Calculated properties

In the lab, CdAuRbS2 (Pcca) shows a volume of 27.03 Å³/atom (diffraction). DFT (PBEsol) gives CdAuRbS2 (Pcca, #54) a volume of 26.7 Å³ per atom. PET-MAD-S 1.6 (machine-learned potential) gives SnNbTa (I4mm, #107) a volume of 19.2 Å³ per atom. HSE06 hybrid DFT predicts that CaMg2CdTeSe3 (Immm) has a volume of 24.3 Å³ per atom. r2SCAN+rVV10 predicts that TiVCoAl (F-43m) has a volume of 13.5 Å³ per atom. DFT (PBEsol) predicts that MgNa2Cl2Br2 (Cmmm, #65) has a volume of 25.6 Å³ per atom. SCAN+rVV10 predicts that Rb6AsBi (P-6m2, #187) has a volume of 46.2 Å³ per atom. PET-OMat-S (machine-learned potential) predicts that ZnNi8Co2 (C2/m, #12) has a volume of 11.0 Å³ per atom. DFT (PBEsol) gives ordered KSbS0.5Te0.5Se (P1, #1) a volume of 32.7 Å³ per atom. PET-OMat-S+D3(BJ) (machine-learned potential) predicts that Hf4Se5S3 (Pm) has a volume of 23.6 Å³ per atom. r2SCAN meta-GGA predicts that CuRuCa2O6 (R3, #146) (remark: doubtful) has a volume of 11.3 Å³ per atom. MACE-MPA-0 (machine-learned potential) predicts that MgK2GeSe4 (I-42m, #121) has a volume of 28.3 Å³ per atom. EAM (force field) predicts that Fe4CoPd2Ni (P4/mmm) has a volume of 12.5 Å³ per atom. r2SCAN+rVV10 gives AlCuBaSi2 (I-4m2, #119) a volume of 19.7 Å³ per atom. DFT (PBEsol) gives GaZn3Y2La2 (R3m, #160) a volume of 23.7 Å³ per atom. DFT (PBEsol) gives Zn2Ca2PS2Cl (Imm2, #44) a volume of 20.8 Å³ per atom. B1WC gives ordered Zn0.5Cd0.5SnO3 (R3, #146) a volume of 11.7 Å³ per atom. DFT (PBEsol) predicts that NiCo4Ru3Fe2 (Pm, #6) has a volume of 11.4 Å³ per atom. r2SCAN meta-GGA gives HfZr3C2N2 (C2/m) a volume of 12.4 Å³ per atom. DFT (PBEsol) predicts that Nb4B2SnSe (Amm2) has a volume of 15.4 Å³ per atom. r2SCAN meta-GGA gives HfTi2MoN4 (P-3m1) a volume of 10.4 Å³ per atom. MACE-MPA-0 (machine-learned potential) gives Ta5Pt (Cmmm) a volume of 17.8 Å³ per atom. PET-OMAD-S (machine-learned potential) gives Ga2B4AsSb5 (Pmm2, #25) a volume of 20.1 Å³ per atom. optB88-vdW gives PtSnGe (F-43m, #216) a volume of 22.0 Å³ per atom. PET-OMat-S (machine-learned potential) gives Sn4In2NiSc2 (Cmmm, #65) a volume of 22.6 Å³ per atom.